Computed values

Compound  Symmetry  Case  Theory  Density of states within about 0.2 eV of the Fermi level [states/eV per atom]  Spin polarisation near the Fermi level [%]  Largest spin moment on one atom [μB]  Energy relative to the unstrained cell [meV/atom]  Mean in-plane stress, positive in tension [GPa]  experiment
Heusler NbCo2Al  Fm-3m  +0.8% biaxial strain in the (001) plane  HSE06  0.264  -8.12  1.465  1.513  2.237  unstrained NbCo2Al (Fm-3m): ordered moment 0.67 μB (for Co)